Calculated properties

LDA predicts that chalcopyrite CuInTe2 has a V/N of 28.7 A^3/atom. When CuInTe2 (I-42d) is measured, the volume is 29.33 Å³/atom (diffraction).
PBE predicts that B2 HfRu (Pm-3m, no. 221) has a V/N of 17.0 A^3/atom. In experiments on it, the volume is 16.90 Å³/atom (diffraction).
r2SCAN gives beta-brass (CuZn) (Pm-3m, no. 221) a V/N of 12.6 A^3/atom. As measured, it has a volume of 12.77 Å³/atom (diffraction).
r²SCAN+D4 predicts that zinc-blende CdTe (F-43m) (-1% biaxial strain in the (110) plane) has a V/N of 34.4 A^3/atom. As measured, unstrained CdTe (F-43m) has a volume of 34.01 Å³/atom (diffraction).